Simulation summary

InAl5Sb6 [Pm], neutral Sb vacancy (site 5 of 6), 24-atom cell, from the pure elements; DFT (r2SCAN); ΔEf 3.87 eV
Sn3GeO8 [Immm], (010) surface, 9.9 Å film; DFT (PBEsol); calculated electronic band gap 0.42 eV
Nb4O5 [P42/nmc], copper at the niobium position (CuNb), site fraction 1/16; HSE03; average DOS within approximately ±0.4 eV of the Fermi level 0.214 states/eV per atom
wurtzite-derived MgGeN2, titanium at the germanium position (TiGe), site fraction 1/8; hybrid DFT (HSE06); calculated max. energy gap near EF 4.411 eV; calculated energy of the lowest unoccupied state relative to the highest occupied state 4.411 eV; vs experimental value: MgGeN2 (Pna21): band gap = 4.28 eV (film, optical transmittance)
Cs4CuBr3 [Cmmm]; DD-r2SCANH; calculated electronic band gap 3.97 eV
AgInTe2 [I-42d], Rh substituting for Ag, 1 in 10; DFT (r2SCAN); cell parameter a 6.500 angstrom; lattice parameter c 12.81 angstrom; mean dopant–neighbour distance over the 4 closest atoms 2.621 angstrom; relative change in volume per atom -0.781 %
Nb2V3Fe (10-10) [P63/mmc], 4.3 Å slab; DFT (PBEsol); work function φ 4.20 eV
M'-YTaO4 [P2/c], scandium at the yttrium position (ScY), site fraction 1/4; DFT (r2SCAN); cell parameter a 5.057 angstrom; lattice constant b 5.533 angstrom; lattice parameter c 5.241 angstrom; mean dopant–neighbour distance over the 8 closest atoms 2.343 angstrom; relative change in volume per atom -0.859 %
tetradymite-type Sb2SeTe2 [R-3m]; hybrid DFT (HSE06); calculated max. energy gap near EF 0.430 eV; calculated energy of the lowest unoccupied state relative to the highest occupied state 0.430 eV; vs experimental value: band gap = 0.34 eV (296 K, optical transmission)
1T-PtSe2, beryllium at the platinum position (BePt), site fraction 1/9; r2SCAN+D3(BJ); cell parameter a 3.713 angstrom; lattice parameter c 5.104 angstrom; mean dopant–neighbour distance over the 6 closest atoms 2.439 angstrom; relative change in volume per atom -3.895 %
GaNbO4 [P2/c]; DFT (r2SCAN); compression modulus 216 GPa
In5GaP6 [C2]; DFT (r2SCAN); calculated max. energy gap near EF 1.165 eV; calculated energy of the lowest unoccupied state relative to the highest occupied state 1.165 eV
Gd2S3-type Y2O3 (001), 6.4 Å slab; hybrid DFT (HSE06); E_vac − E_CBM 3.26 eV; vs experimental value: Y2O3 (Ia-3): electron affinity = 1.84 eV
VMnNi14 [P4/mmm], neutral boron interstitial defect (B_i), 32 atoms/cell; r2SCAN+rVV10 (remark: doubtful); average DOS within approximately ±0.4 eV of the Fermi level 0.976 states/eV per atom; spin polarization around the Fermi energy -50.35 %; M_tot per cell 18.43 μ_B; max. atomic spin moment ms 3.556 μ_B
ordered HgS0.5Se0.5 (110) [I-42d], 12.7 Å slab; DFT (PBEsol); ionization potential 5.35 eV
BeAs2 [P21/c], neutral arsenic self-interstitial (As_i), 48 atoms/cell; DFT (r2SCAN); greatest distance moved by any host atom 0.919 angstrom
Zn2GaNO2 [Cmc21], lead at the gallium position (PbGa), site fraction 1/6; r2SCAN+rVV10 (remark: doubtful); M_tot per cell 0.926 μ_B
Ir4Ni5 [I4/mmm], neutral nickel-site vacancy (VNi) (next to 6 Ir and 6 Ni), 27-atom supercell, Ni-rich conditions; PET-OMat-S (machine-learned potential); ΔEf 1.61 eV
K2NiF4-type K2CoF4 (001), 6.5 Å slab; DFT (r2SCAN); average nearest-neighbour interatomic distance 2.223 angstrom; slab thickness between the outermost nuclei 4.003 angstrom; shortest nearest-neighbor distance 2.001 angstrom
CaPd4Au8 [C2/m], neutral antisite calcium on the palladium sublattice (CaPd), 26-atom cell, chemical potentials of the pure elements; DFT (r2SCAN); ΔEf -0.84 eV
CsPbI3 [Cmcm], (110) surface, 9.0 Å film; HSE12s; calculated direct band gap 3.191 eV
YAuSi [Cmc21]; DFT (r2SCAN); calculated electronic band gap 0.00 eV
PtGeTe [P213], neutral germanium self-interstitial (Ge_i), 24-atom cell, chemical potentials of the pure elements; hybrid DFT (HSE06) (remark: doubtful: it includes the strain energy of another functional's geometry); ΔEf 3.34 eV
CaAl2O4 [P21/m], rhenium at the aluminum position (ReAl) (site 1 of 2), site fraction 1/8; rev-vdW-DF2; calculated max. energy gap near EF 2.694 eV; calculated energy of the lowest unoccupied state relative to the highest occupied state 0.530 eV